1. Ru2IrNi2Al5 (space group P4mm), +2.25% biaxial strain in the (001) plane: PBE N(E) within ~0.2 eV of E_F 0.459 states/eV per atom
2. LuIn3 (space group Pm-3m): PW91 atomic volume 24.5 A^3/atom; vs expt.: volume 23.59 Å³/atom (diffraction)
3. CsMgBr3 (space group P63/mmc): HSE06@PBE computed band gap 5.41 eV
4. ordered Na0.5Li0.5O (space group P63/mmc): HSEsol computed band gap 4.31 eV
5. BaCaHf2O6 (space group P4/mmm): MACE-MPA-0 (machine-learned potential) (remark: without LO-TO splitting) maximum zone-center phonon frequency (no LO-TO splitting) 790 1/cm
6. GeSi2O6 (space group C222), uniaxial strain ε = +2% along [001]: rigid-ion Morse (force field) strain energy per atom 1.652 meV/atom, uniaxial tensile stress (negative in compression) 1.836 GPa
7. 2H-SnS2, (0001) plane strained biaxially by -1.2%: PBE+D3(BJ) lattice strain Δd/d_0 of the (0001) planes 1.036 %
8. ordered ReS0.5Se1.5 (space group P3m1), with the lattice vectors of W2SSe3: rev-vdW-DF2 N(E) within ~0.2 eV of E_F 0.836 states/eV per atom
9. Au5Sn (space group R32), (0001) plane strained biaxially by -2.25%: PBE N(E) within ~0.2 eV of E_F 0.262 states/eV per atom, avg. in-plane stress (+ = tension) -4.197 GPa
10. BaCaMg4P4 (space group P2/m): PBEsol atomic volume 22.9 A^3/atom
11. TaOs2Al (space group Fm-3m), on the lattice of VOs2Al: PBE N(E) within ~0.2 eV of E_F 0.061 states/eV per atom
12. NbW3CrN5 (space group P3m1), -1.5% biaxial strain in the (0001) plane: PBE (remark: doubtful) maximum local spin moment 0.572 μ_B
13. Ge5Si (space group P-62m): LDA (remark: without LO-TO splitting) maximum zone-center phonon frequency (no LO-TO splitting) 457 1/cm
14. GeSi2 (space group C2/m): Tersoff (force field) atomic volume 20.9 A^3/atom
15. gamma-CuI (space group F-43m), initial structure: zinc blende: r2SCAN+D3(BJ) computed band gap 1.74 eV; vs expt.: band gap 3.0 eV (approximate)
16. ordered Cd0.25Mg0.75O (space group P3m1), under +3.6% shear between [0001] and [11-20]: MACE-MPA-0 (machine-learned potential) strain energy per atom 1.722 meV/atom, shear stress 1.161 GPa
17. Al3PAs2 (space group Cmc21): PBEsol atomic volume 22.0 A^3/atom
18. Co2Ni2GeSi (space group P-6m2): MACE-MPA-0 (machine-learned potential) bulk modulus 208 GPa
19. S (space group P3221): PBEsol+D3 (remark: without LO-TO splitting) maximum zone-center phonon frequency (no LO-TO splitting) 447 1/cm; vs expt.: S (orthorhombic (rhombic), Fddd): highest zone-centre phonon 477 cm⁻¹ (100 K, Raman-active Ag internal mode, Raman scattering)
20. RbGaF4 (space group I-4m2): PBEsol E_f -2.71 eV per atom
21. antifluorite Be2Si: rSCAN computed band gap 0.00 eV
22. PdSn (space group Pm-3m): PBEsol theoretical density 10.28 g/cm³, mean nearest-neighbor separation 2.869 Å, a-axis lattice constant 3.313 Å, minimum nearest-neighbour distance for Pd 2.869 Å
23. Cs2CdHgCl6 (space group Fm-3m): PET-MAD-S 1.6 (machine-learned potential) lowest zone-centre optic mode frequency (negative when imaginary) 18.34 1/cm
24. rock-salt NaCl (space group Fm-3m), +3% uniaxial strain along [111], other dimensions held: PBE computed E_g^dir 5.045 eV; vs expt.: unstrained NaCl (Fm-3m): band gap 8.75 eV